DFT results

| Formula | Symmetry | Theory | Result | measured |
|---|---|---|---|---|
| BaPbSi$_2$O$_6$ | Cmcm, no. 63 | DFT-HSE06 | calculated min. direct gap 5.61 eV | - |
| Ba$_3$In$_2$S$_5$Cl$_2$ | Amm2, no. 38 | DFT-r2SCAN | calculated min. direct gap 2.19 eV | - |
| AgF$_2$ | Cmce, no. 64 | DFT-r2SCAN | calculated min. direct gap 0.97 eV | AgF2 (alpha-AgF2, Pbca): band gap 2.2 eV (ceramic, spectroscopic ellipsometry) |
| Nowotny–Juza LiZnP | - | HSEsol | calculated min. direct gap 2.57 eV; theoretical density 3.75 g/cm^3; energy relative to competing phases -132 meV atom⁻¹ | - |
| Na$_4$CdP$_2$ | R-3m, no. 166 | DFT-HSE06 | calculated min. direct gap 1.58 eV | - |
| KMgSb | P4/nmm | HSEsol | calculated min. direct gap 1.89 eV; theoretical density 3.29 g/cm^3; energy relative to competing phases -123 meV atom⁻¹ | - |
| La$_2$BeNiO$_5$ | Imma, no. 74 | r2SCAN+U | calculated min. direct gap 2.77 eV | - |
| Hf$_3$Ge$_2$O$_{10}$ | P-1, no. 2 | DFT-PBE | calculated min. direct gap 3.23 eV | - |
| Li$_7$MgN$_3$ | R-3m, no. 166 | DFT-HSE06 | calculated min. direct gap 3.27 eV | - |
| Cs$_2$H$_2$S$_3$O$_{11}$ | C2, no. 5 | DFT-HSE06 | calculated min. direct gap 7.38 eV | - |
| Li$_2$ZnGeO$_4$ | Pmn2$_1$, no. 31 | DFT-HSE06 | calculated min. direct gap 5.04 eV | - |
| Mg3AsN | Imma | DFT-HSE06 | calculated min. direct gap 2.28 eV | - |
| CuInGeS4 | Imma | DFT-HSE06 | calculated min. direct gap 0.97 eV | - |
| Pd2SeS2Cl | C2/m | DFT-HSE06 | calculated min. direct gap 1.35 eV | - |
| wurtsalt ZnZrN$_2$ | P3m1, no. 156 | DFT-HSE06 | calculated min. direct gap 3.94 eV | - |
| KPO$_2$F$_2$ | P-4, no. 81 | DFT-HSE06 | calculated min. direct gap 7.33 eV | - |
| Cs2AgPdCl5 | P4/mmm | DFT-HSE06 | calculated min. direct gap 2.18 eV | - |
| FeInO3 | R3m | DFT-r2SCAN | calculated min. direct gap 1.33 eV | - |
| Tl$_3$Cd$_2$AsI$_4$ | P-4m2, no. 115 | DFT-HSE06 | calculated min. direct gap 1.36 eV | - |
| BaMgBeP$_2$ | P3m1, no. 156 | DFT-HSE06 | calculated min. direct gap 2.28 eV | - |
| TlF | I2$_1$3, no. 199 | DFT-PBE | calculated min. direct gap 1.90 eV | - |
| Cs$_2$AuSn$_2$ | I-4, no. 82 | DFT-HSE06 | calculated min. direct gap 1.25 eV | - |
| α-WCl$_6$ | - | DFT-HSE06 | calculated min. direct gap 2.59 eV | - |
| LaTeI | Pnma, no. 62 | DFT-HSE06 | calculated min. direct gap 2.29 eV | - |
| CuB9N9I | P3 | DFT-HSE06 | calculated min. direct gap 3.13 eV | - |
| tetragonal Na$_2$ZnSnS$_4$ | - | DFT-HSE06 | calculated min. direct gap 3.20 eV; theoretical density 2.98 g/cm^3; energy relative to competing phases 5 meV atom⁻¹ | band gap 3.1 eV (tetragonal) |
| Tl$_2$PtF$_6$ | P-3m1, no. 164 | DFT-HSE06 | calculated min. direct gap 4.38 eV; theoretical density 7.52 g/cm^3; energy relative to competing phases -95 meV atom⁻¹ | - |
| KGaGe$_2$Se$_6$ | P1, no. 1 | DFT-HSE06 | calculated min. direct gap 2.75 eV | - |
| NaTl3Be2F8 | P-3m1 | DFT-HSE06 | calculated min. direct gap 5.28 eV | - |
| SrCaCu$_4$S$_4$ | P2/m, no. 10 | DFT-HSE06 | calculated min. direct gap 2.30 eV | - |
| InSnCl$_3$ | Pna2$_1$, no. 33 | HSEsol | calculated min. direct gap 3.32 eV; calculated SOC-corrected band gap 3.17 eV; theoretical density 3.52 g/cm^3; energy relative to competing phases 73 meV atom⁻¹ | - |
| Zr$_2$I$_3$Br | P2$_1$/m, no. 11 | DFT-HSE06 | calculated min. direct gap 0.70 eV | - |